First-principles data

Calculations on Al2BGaN4 (space group No. 6) with DFT (LDA) yield a conduction-band effective mass of 0.36 mₑ.
With DFT (PBE), we obtain for a MoN(10-10) slab (space group No. 194) (5.0 Å film) a mean NN distance of 2.078 Å, a film thickness measured between the outermost atomic centers of 3.873 Å and a smallest interatomic separation of 2.063 Å.
With DFT (r2SCAN), we obtain for a two-dimensional (2D) nanosheet of CrPS4 (space group No. 12) (2 layers) a conduction band minimum below the vacuum level of 4.9 eV.
Calculations on Zn2Ni2TiSiO8 (space group Imm2) with DFT (PBEsol) yield a K_0 of 197 GPa.
Measurements on AlCl3 (C2/m) find a volume of 22.09 Å³/atom (diffraction). Calculations on AlCl3 (space group No. 12) with DFT (LDA) yield a volume of 21 Å^3/atom.
With PBE+D3(BJ), we obtain for Ba2CuO2Te (space group No. 123) an electronic density of states near the Fermi level (within about 0.4 eV) of 0.289 states/eV per atom.
Calculations on MoP3TaW (space group No. 156) with PET-OMat-S (machine-learned potential) (remark: without LO-TO splitting) yield a top zone-centre optical mode of 430 cm-1.
Calculations on HfLa2O7Ti (space group No. 74) with MACE-MPA-0 (machine-learned potential) yield a Hill shear modulus of 85.38 GPa, a polycrystalline Young's modulus (Hill) of 220.9 GPa, a maximum zone-centre vibrational frequency of the computational cell of 709.5 cm-1, a ΔH_mix relative to La2Ti2O7 (Fd-3m) and La2Hf2O7 (Fd-3m) of 0.981 meV atom⁻¹, a ν_H of 0.294 and a longitudinal sound velocity v_l (polycrystalline) of 6.565 km/s.
Calculations on neutral antisite chromium on the niobium sublattice (Cr_Nb) (site 2 of 2) in CrNb3S6 (space group No. 182) (40-atom cell) with DFT (PBEsol) yield an electronic density of states near the Fermi level (within about 0.4 eV) of 0.282 states/eV per atom, a degree of spin polarisation around E_F of 51.70 %, a total spin moment per cell of 13.05 μB and a largest local magnetic moment (spin contribution) of 2.593 μB.
With DFT (PBEsol), we obtain for neutral antisite calcium on the palladium sublattice (Ca_Pd) (next to 6 Ca and 3 Pb) in CaPbPd (space group No. 189) (27-atom cell) an electronic density of states near the Fermi level (within about 0.4 eV) of 0.481 states/eV per atom.
Calculations on ordered PdTe0.75S1.25 (space group No. 146) with DFT (r2SCAN) yield an electronic density of states near the Fermi level (within about 0.4 eV) of 0.506 states/eV per atom.
With MACE-MPA-0+D3(BJ) (machine-learned potential), we obtain for a neutral Mg vacancy in MgZn3O4 (space group Pmm2) (under -1% of biaxial strain in the (001) plane, 32-atom cell, from the pure elements) a formation enthalpy of 7.2 eV.
Calculations on the (001) surface of FeB-type TiSi (space group Pnma) (5.0 Å film) with DFT (PBEsol) yield an electron work function of 4.4 eV.
With AM05, we obtain for a neutral Sb-on-S antisite (site 1 of 4) in KSbP2S7 (space group C2) (33-atom cell) a total spin moment per cell of 1 μB and a largest local magnetic moment (spin contribution) of 0.684 μB.
Calculations on a (001)-oriented film of NiSi (about 9 Å thick, with Ir for the outermost Ni) with DFT (LDA) yield an electron work function of 5.1 eV.
When Na2SrV4O12 (P4/nbm) is measured, the volume is 14.77 Å³/atom (diffraction). With PET-OMAD-S+D3(BJ) (machine-learned potential), we obtain for Na2SrV4O12 (space group P4/nbm) a volume of 14 Å^3/atom.